compound & symmetry & system & method & theoretical energy gap [eV] & expt. \\
\hline
lithium cobalt selenide LiCoSe₂ & No. 166 & - & PBEsol0 & 1.89 & - \\
BaSr3N2Br2 & Pm & - & LDA & 1.50 & - \\
4H-germanium & - & initial structure: P63/mmc & GFN1-xTB (tight binding) & 0.00 & - \\
titanium palladium silicide TiPdSi & No. 216 & at the lattice parameters of HfPdSi & GW (G0W0@PBEsol) & 0.81 & - \\
CaMg2Bi2 & P-3m1 & - & HSE06@PBE & 1.16 & - \\
WMoGeSi & No. 156 & - & PBE & 0.00 & - \\
ZnO & F-43m & -2% biaxial strain in the (111) plane & HSE06@PBE & 2.47 & unstrained ZnO (zinc blende, F-43m): band gap 3.27 eV \\
B2 IrGa & - & at the lattice parameters of IrAl & HSE06 & 0.00 & - \\
HfZrCN & No. 156 & - & PBE & 0.00 & - \\
rubidium lanthanum sulfide RbLaS₂ & No. 166 & at the lattice parameters of KLaS₂ & vdW-DF-C09 & 2.38 & RbLaS2 (R-3m): band gap 3.84 eV (doped, band edge in photoluminescence excitation) \\
Ir3Pd & Pm-3m & - & revPBE & 0.00 & - \\
2H-tin disulfide & - & biaxially strained by -3% in the (0001) plane & r²SCAN+D3(BJ) & 1.76 & unstrained SnS2 (berndtite, P-3m1): band gap 2.1 eV \\
rutile germanium dioxide & No. 136 & biaxially strained by +1% in the (001) plane & HSE06@PBE & 3.31 & unstrained GeO2 (rutile, P42/mnm): optical gap 5.35 eV (direct-allowed transition) \\
wurtzite zinc selenide & - & - & PBEsol & 1.28 & band gap 2.83 eV (wurtzite, 300 K, direct) \\
AgNO3 & R-3c & on the lattice of NaNO3 & PBEsol & 1.50 & - \\
hafnium zirconium titanium nitride HfZrTiN₃ & No. 107 & - & PBEsol & 0.00 & - \\